First-principles data

## LuO7Si2Y (No. 5), under 3 GPa pressure
PET-OMat-S (machine-learned potential) results
cell volume per atom: 12.7 Å^3/atom

## anatase TiO2 (I41/amd)
DFT-PBEsol results
remark: without LO-TO splitting
maximum zone-center phonon frequency (no LO-TO splitting): 620 cm⁻¹
expt.: highest zone-centre phonon = 639 cm⁻¹ (anatase, powder, Raman)

## AgAu5 (No. 10), (001) in-plane biaxial strain of +2.4%
EAM (force field) results
cell volume per atom: 17.2 Å^3/atom

## NiO6Si2Sr (No. 15)
DFT-PBE results
cell volume per atom: 11.8 Å^3/atom

## CdMgSe4Sn2 (No. 65)
DFT-PBE results
cell volume per atom: 25.2 Å^3/atom

## 2H-copper indium oxide (No. 194)
PET-OMAD-S (machine-learned potential) results
cell volume per atom: 13.7 Å^3/atom
expt.: CuInO2 (R-3m): volume = 13.60 Å³/atom (diffraction)

## Co3Ni2Si10 (No. 12)
PET-OMat-S (machine-learned potential) results
formation enthalpy: -0.44 eV/atom

## AgLiMg2 (No. 225)
PW91 results
calculated band-gap energy: 0.00 eV

## WMoCSi (Pmm2), +1% biaxial strain in the (100) plane
DFT-PBE results
average DOS within approximately ±0.2 eV of the Fermi level: 0.499 states/eV per atom
mean carrier speed at the Fermi energy: 3.632 10⁵ m/s
strain energy per atom: 1.842 meV/atom
⟨σ∥⟩ (tension positive): 2.761 GPa

## ordered NiGe0.25Si0.75 (No. 146)
SevenNet-0 (machine-learned potential) results
cell volume per atom: 11.8 Å^3/atom

## Bi2GeSb2Te7 (No. 156), +2% (0001) biaxial strain, out-of-plane dimension fixed
DFT (LDA) results
remark: doubtful: the gap is so narrow that the bands may be inverted
orientationally averaged effective hole mass (harmonic average): 0.074 mₑ

## NbO5Ta (No. 26)
DFT (r2SCAN) results
electron band mass: 0.81 mₑ